{"compound": "TaNbC2", "space_group": "R-3m", "method": "r2SCAN meta-GGA", "mean atomic volume [Å³/atom]": 11}
{"compound": "SrAu₂O₄", "space_group": "I4₁/a", "method": "HSE06 hybrid DFT", "calculated direct band gap [eV]": 3.30}
{"compound": "ZrSiS", "space_group": "P4/nmm", "method": "r2SCAN meta-GGA", "bulk modulus [GPa]": 133, "experiment": "bulk modulus = 141 GPa (tetragonal PbFCl-type, high-pressure synchrotron XRD)"}
{"compound": "CsAu₂F₇", "space_group": "C2/c", "method": "HSE06 hybrid DFT", "calculated VBM–CBM gap [eV]": 4.0}
{"compound": "K₂S₂", "space_group": "P6̄2m", "method": "r2SCAN+rVV10", "crystallographic density D_x [g/cm3]": 1.98, "decomposition energy ΔE_d (compound minus competing phases) [meV/atom]": -30, "E_coh [eV per atom]": 3.12, "experiment": "density = 1.95 g/cm³"}
{"compound": "NiFeVO₄", "space_group": "Imma", "system": "transition: Curie", "method": "r2SCAN+U fit to orders, Monte Carlo", "Curie point from a fit to magnetic orderings [K]": 424, "experiment": "NiFeVO4 (spinel, Fd-3m): Curie temperature = 610 K"}
{"compound": "Ni₂MnGeO₆", "space_group": "C2/m", "method": "r2SCAN+rVV10", "formation energy per atom [eV per atom]": -1.5}
{"compound": "RbAuO₂", "space_group": "Cmcm", "method": "HSE06 hybrid DFT", "formation energy per atom [eV per atom]": -0.7}